MACE-MPA-0 (machine-learned potential) predicts that monoclinic Al$_3$Ga$_3$N$_5$As (Cm) (+2% biaxial strain in the (001) plane) has a V/N of 13.1 Å³ per atom.

PBEsol gives monoclinic Ga$_2$Al$_2$P$_3$As (Pm) a V/N of 20.9 Å³ per atom.

PET-OMat-S (machine-learned potential) predicts that NbV2WSi8 (Pmmm) has a V/N of 13.6 Å³ per atom.

r²SCAN predicts that orthorhombic Sc$_2$YN$_3$ (Cmcm) (-2.25% uniaxial strain along [010]) has a V/N of 14.6 Å³ per atom.

MACE-MPA-0 (machine-learned potential) predicts that CuZnO2 (R3m) has a V/N of 12.1 Å³ per atom.

PBE gives trigonal Mg$_3$P$_2$ (trimagnesium diphosphide) (P-3m1) a V/N of 20.2 Å³ per atom. In the lab, Mg3P2 (Pn-3m) shows a volume of 20.75 Å³/atom (diffraction).

PBE gives trigonal AlFeNP (P3m1) (remark: not the ground state) a V/N of 14.9 Å³ per atom.

PET-MAD-S 1.6 (machine-learned potential) predicts that orthorhombic BaO$_2$ (barium dioxide) (Pnma) (at 4.5 GPa) has a V/N of 15.6 Å³ per atom. Experimentally, BaO2 (I4/mmm) at ambient pressure has a volume of 16.52 Å³/atom (diffraction).

BLYP predicts that orthorhombic Nb$_2$CN (Pmm2) has a V/N of 11.7 Å³ per atom.

PET-OMat-S+D3(BJ) (machine-learned potential) gives trigonal GaTlSeTe (P3m1) (-2.4% biaxial strain in the (0001) plane) a V/N of 29.2 Å³ per atom.

MACE-MPA-0 (machine-learned potential) gives Sn2GeSi3N8 (Pm) (-3% biaxial strain in the (001) plane) a V/N of 12.3 Å³ per atom.

r²SCAN predicts that cubic vacancy-ordered double perovskite rubidium hexaiodostannate(IV) has a V/N of 44.5 Å³ per atom. Measurements on it find a volume of 43.36 Å³/atom (diffraction).

LDA gives trigonal SnSi$_5$ (P3m1) a V/N of 21.5 Å³ per atom.

PBE gives GaInAsSb (Pmm2) a V/N of 29.9 Å³ per atom.

PET-OMat-S (machine-learned potential) predicts that tetragonal Mg$_4$S$_2$TeSe (P-4m2) has a V/N of 26.6 Å³ per atom.

PBEsol predicts that trigonal GaInSc$_2$O$_6$ (P-3m1) (-0.8% biaxial strain in the (0001) plane) has a V/N of 12.0 Å³ per atom.

PBE+U gives SrV2TlO6 (P4/mmm) a V/N of 12.0 Å³ per atom.

vdW-DF-cx gives C1b NiMnSb a V/N of 16.8 Å³ per atom. In experiments on it, the volume is 17.35 Å³/atom (diffraction).

PBEsol gives tetragonal ScLiBa$_2$O$_4$ (P4/mmm) (-0.5% biaxial strain in the (001) plane) a V/N of 16.8 Å³ per atom.

r²SCAN gives cubic ZnMg$_3$O$_4$ (Pm-3m) (at 10 GPa) a V/N of 8.9 Å³ per atom.

PBEsol predicts that rhombohedral Ge$_7$Si$_3$ (R3m) has a V/N of 22.1 Å³ per atom.

PBE predicts that hexagonal TiMoC$_2$ (P-6m2) has a V/N of 12.0 Å³ per atom.

PBE+D3(BJ) gives orthorhombic ReMo$_3$S$_8$ (Imm2) (at 1 GPa) a V/N of 16.8 Å³ per atom.

PBE+U predicts that monoclinic PtGd$_2$MgO$_6$ (P2$_1$/c) has a V/N of 12.1 Å³ per atom.